We ran DD-r²SCANH on w-BN in P63mc (+2.4% uniaxial strain along [11-20], other dimensions held) and found that its calculated smallest direct gap is 10.46 eV. Experiment gives BN (hexagonal (layered), P63/mmc) a smallest direct gap of 6.42 eV (film, 300 K, photocurrent excitation spectroscopy).

We ran GGA-PBEsol on intermetallic CuSnBi in F-43m (under 4.5 GPa) and found that its volume is 22.4 Å³ per atom.

We ran DFT-LDA on Sn2S2SeTe in P3m1 and found that its density of states within about 0.2 eV of the Fermi level is 0.287 states/eV per atom.

When AuYSTe in R-3m is calculated with DFT-LDA, the hole mass (harmonic mean over directions) is 0.521 m_e.

When intermetallic MnPt2Ga in P4/mmm is calculated with r²SCAN+rVV10 (remark: not the ground state; doubtful: it includes the strain energy of another functional's geometry), the energy of formation is -0.69 eV per atom.

When intermetallic Co4Ni in Immm ((100) plane strained biaxially by +1.2%) is calculated with HSE, the volume is 12.0 Å³ per atom.

We ran rVV10 on Ge2In2Te5 in P-3m1 and found that its volume is 31.0 Å³ per atom.

When B2PBi in R3m is calculated with GGA-PBEsol, the bulk modulus is 114 GPa.